compound, symmetry, system, experiment, functional, remark, result
trigonal C3 Ta3 Ti2 W1, "P3m1, No. 156", -, -, DFT-LDA, -, D(E) averaged from about 0.2 eV below to about 0.2 eV above EF 0.623 states/eV per atom
orthorhombic Al2 Co3 Ge1, "Cmmm, No. 65", -, -, DFT (PBEsol), without LO-TO splitting, highest-frequency Γ mode without LO–TO splitting 378 cm⁻¹
monoclinic SBN50 (BaSrNb4O12), "P2/m, No. 10", -, "Ba0.5Sr0.5Nb2O6 (alloy, P4bm): static permittivity = 450 (single crystal, 298 K)", DFT (PBEsol), -, ε(0) 62.5
tetragonal Pd1 Ti1 Zr1, "P4/nmm, No. 129", (001) in-plane biaxial strain of +1.6%, -, DFT (PBEsol), -, volume 17.6 Å^3/atom
orthorhombic Be1 Cd1 S1 Se1, "Pmc21, No. 26", -, -, PET-MAD-S 1.6 (machine-learned potential), -, formation energy per atom -0.92 eV atom⁻¹
rhombohedral Hf2 S6 Ti1, "R-3, No. 148", -, -, optB88-vdW, doubtful: it includes the strain energy of another functional's geometry, formation energy per atom -1.78 eV atom⁻¹
orthorhombic Cd1 Hg1 S1 Te1, "Pmm2, No. 25", -, -, DFT-LDA, -, min. optical phonon freq. at Γ (imag. as negative) 13.44 cm⁻¹
3R-MoTe2, R3m, -, MoTe2 (P63/mmc): volume = 24.96 Å³/atom (diffraction), DFT-LDA, -, volume 24.2 Å^3/atom
tetragonal Co3 V2, "I4/mmm, No. 139", -, -, MS-B86bl, -, D(E) averaged from about 0.2 eV below to about 0.2 eV above EF 0.791 states/eV per atom; spin polarization ratio near the Fermi energy -2.17 %; largest local magnetic moment (spin contribution) 1.409 μ_B
tetragonal C1 N3 Ta1 Zr3, "P4mm, No. 99", -, -, vdW-DF3-opt2, -, theoretical band gap Eg 0.00 eV
rhombohedral C3 Nb3 Zr1, "R3m, No. 160", at 4.5 GPa, -, DFT (PBEsol), without LO-TO splitting, highest-frequency Γ mode without LO–TO splitting 683 cm⁻¹
ScAlO3, Pm-3m, -, -, GW (G₀W₀@HSE06), -, "theoretical direct gap Eg,dir 4.559 eV"